We ran PET-OMat-S (machine-learned potential) on NaCl-type barium telluride (under uniaxial strain of -3% in the [111] direction) and found that its volume is 44.1 A^3/atom. In experiments on unstrained BaTe (Fm-3m), the volume is 42.62 Å³/atom (diffraction).
We ran revPBE+D3(BJ) on wurtzite gallium nitride [#186] and found that its Debye temperature from elastic constants is 608.2 K. Experimentally, GaN (P63mc) has a Debye temperature of 600 K (wurtzite).
We ran GFN1-xTB (tight binding) on Ge3Si [#156] (under uniaxial strain of -0.5% in the [0001] direction) (remark: without LO-TO splitting) and found that its top zone-centre optical mode is 325 cm-1.
We ran WC on NbBi [I41md] (+0.8% biaxial strain in the (001) plane) and found that its calculated band gap Eg is 0.00 eV.
We ran revPBE on the barium titanium germanide BaTiGe [#129] ((001) plane strained biaxially by -1.6%) and found that its density of states N(E) averaged over approximately EF ± 0.2 eV is 1.233 states/eV per atom.
When IrPt7 intermetallic [#65] is calculated with WC, the density of states N(E) averaged over approximately EF ± 0.2 eV is 1.652 states/eV per atom.
We ran HSEsol on Cs2TiCl4Br2 [Imm2] and found that its calculated band gap Eg is 2.75 eV.
When the gold cobalt arsenide AuCoAs [#189] (at a pressure of 2.5 GPa) is calculated with SevenNet-0 (machine-learned potential), the volume is 15.5 A^3/atom.
We ran MACE-MPA-0 (machine-learned potential) on the cadmium aluminum tin oxide Cd3Al2SnO8 [#8] and found that its volume is 12.7 A^3/atom.
We ran DFT (r2SCAN) on Ni2Pt2Co2FeMn [#123] ((001) plane strained biaxially by +2.4%) and found that its net magnetic moment μ is 1.60 μ_B/atom.
We ran MACE-MPA-0 (machine-learned potential) on Li2PBiO6 [#146] (remark: without LO-TO splitting) and found that its top zone-centre optical mode is 657 cm-1.
When tetragonal LaOF [P4/nmm] is calculated with DFT-PBE, the volume is 16.4 A^3/atom. Measurements on it find a volume of 16.32 Å³/atom (diffraction).
When the tungsten ruthenium oxide WRuO4 [#113] is calculated with DFT (r2SCAN), the volume is 10.8 A^3/atom.
We ran DFT-PBE on the vanadium iron silicide V3FeSi4 [#146] and found that its volume is 12.8 A^3/atom.
We ran WC on BaSrTi2O6 [Cm] (+3% shear strain between [100] and [010]) and found that its electron effective mass is 0.59 m_e.
We ran DFT-PBEsol on Zn3S2Se [#156] ((0001) plane strained biaxially by -1%) and found that its strain energy Es is 2.251 meV per atom and its mean in-plane normal stress in the tension-positive convention is -1.529 GPa.